DFT results

[DFT-PBEsol] TiMo2Si2C5 [P3m1]: lowest optical phonon at the zone centre (negative if imaginary) = 59.53 cm⁻¹
[DFT-HSE06] B4 ZnO, biaxial ε∥ = -2%, (10-10) plane: lowest optical phonon at the zone centre (negative if imaginary) = 95.92 cm⁻¹
[DFT-r2SCAN] BaO [P6_3/m]: lowest optical phonon at the zone centre (negative if imaginary) = 37.17 cm⁻¹, mean lattice thermal conductivity at 300 K = 2.616 W/(m K), lattice thermal conductivity across the c axis at 300 K = 1.638 W/(m K), lattice thermal conductivity along the c axis at 300 K = 4.572 W/(m K), mean lattice thermal conductivity at 300 K with a single isotope of each element = 2.622 W/(m K); vs measured: BaO (Fm-3m): thermal conductivity 3 W/(m K) (ceramic, 298 K), thermal conductivity 2.3 W/(m K) (300 K)
[DFT-r2SCAN] LaSe2 [P21/c]: lowest optical phonon at the zone centre (negative if imaginary) = 51.74 cm⁻¹, mean lattice thermal conductivity at 300 K = 2.240 W/(m K), mean lattice thermal conductivity at 300 K with a single isotope of each element = 2.271 W/(m K)
[DFT-PBEsol] Al3NP2 [Imm2], at 10 GPa: lowest optical phonon at the zone centre (negative if imaginary) = 118.5 cm⁻¹
[MACE-MPA-0 (machine-learned potential)] ZrLaN2 [R-3m]: lowest optical phonon at the zone centre (negative if imaginary) = 114.9 cm⁻¹
[DFT-HSE06] Y5InN6 [P2/m], +2.4% biaxial strain in the (010) plane, other dimensions held: lowest optical phonon at the zone centre (negative if imaginary) = 58.75 cm⁻¹
[PET-OMat-S (machine-learned potential)] IrMo3 [Pm-3n], uniaxial strain ∥ [111]: +2%: lowest optical phonon at the zone centre (negative if imaginary) = 91.10 cm⁻¹
[DFT-r2SCAN] Ni6Ru3WMo2 [C2/m], biaxial ε∥ = -3.6%, (001) plane: lowest optical phonon at the zone centre (negative if imaginary) = 93.19 cm⁻¹
[PET-MAD-S 1.6 (machine-learned potential)] AlInAsP [P222_1]: lowest optical phonon at the zone centre (negative if imaginary) = 62.06 cm⁻¹
[PET-MAD-S 1.6 (machine-learned potential)] InAl2As3 [Imm2], -3.6% biaxial strain in the (001) plane: lowest optical phonon at the zone centre (negative if imaginary) = 66.70 cm⁻¹, mean lattice thermal conductivity at 300 K = 26.43 W/(m K), mean lattice thermal conductivity at 300 K with a single isotope of each element = 26.48 W/(m K)
[DFT-PBEsol] Ni4PdSc [F-43m], uniaxially strained by +3% along [110], zero transverse strain: lowest optical phonon at the zone centre (negative if imaginary) = 112.2 cm⁻¹